DFT results

| compound | space group | system | functional | result | lab value |
|---|---|---|---|---|---|
| MgTlBi | F-43m | - | DFT-HSE06 | computed smallest direct gap 0.633 eV | - |
| ordered In₀.₆Ga₀.₄P₀.₄Sb₀.₆ | C2 | -0.8% biaxial strain in the (010) plane | LMBJ | computed smallest direct gap 0.877 eV | - |
| ordered In₀.₇₅Ga₀.₂₅P₀.₅Sb₀.₅ | Cm | - | B3PW91 | computed smallest direct gap 0.637 eV | - |
| Ga2AlNP2 | I-4m2 | -3.6% biaxial strain in the (001) plane, other dimensions held | rSCAN | computed smallest direct gap 0.924 eV | - |
| Ag₂NaTlSe₂ | P-3m1 | - | DFT-r2SCAN | computed smallest direct gap 0.255 eV | - |
| Cd₂MgTe₃ | Cmc2₁ | -2.25% uniaxial strain along [001], other dimensions held | DFT-PBEsol | computed smallest direct gap 1.337 eV | - |
| TlLaSe₂ | R-3m | on the lattice of SmTlSe2 | DFT-HSE06 | computed smallest direct gap 2.574 eV | - |
| cadmoselite (cadmium(II) selenide) | - | -0.75% uniaxial strain along [11-20] | DFT-PBEsol | computed smallest direct gap 0.515 eV | unstrained CdSe (hexagonal, P63mc): band gap = 1.7 eV |
| Ba3P2O2Se6 | P-3m1 | -1.5% biaxial strain in the (0001) plane | DD-RSH-CAM+SOC | computed smallest direct gap 2.510 eV | - |
| InNaS₂ | P-3m1 | - | evGW0@r2SCAN | computed smallest direct gap 3.536 eV | - |
| magnesium telluride | P4/nmm | - | GLLB-SC | computed smallest direct gap 3.578 eV | MgTe (F-43m): band gap = 3.5 eV (quoted in the Experimental column of Table 1) |
| SnHfS₂Se₂ | Imm2 | - | DFT-HSE06 | computed smallest direct gap 0.682 eV | - |
| Bi₂Cu₂O₂SSe | P4mm | - | LDA+U | computed smallest direct gap 0.729 eV | BiCuOS0.5Se0.5 (alloy, P4/nmm): band gap = 0.89 eV (infrared diffuse reflectance) |
| CdZn₃Mg₂S₂Se₄ | P1 | -4.5% biaxial strain in the (100) plane | DFT-HSE06 | computed smallest direct gap 2.723 eV; ΔE vs. the undeformed cell 34.79 meV/atom; average in-plane stress (tensile positive) -5.391 GPa | - |
| NaGeAs | R3m | - | HSEsol | computed smallest direct gap 1.119 eV | - |
| CuScSrTe₃ | P2₁/m | - | HISS+SOC | computed smallest direct gap 1.013 eV | - |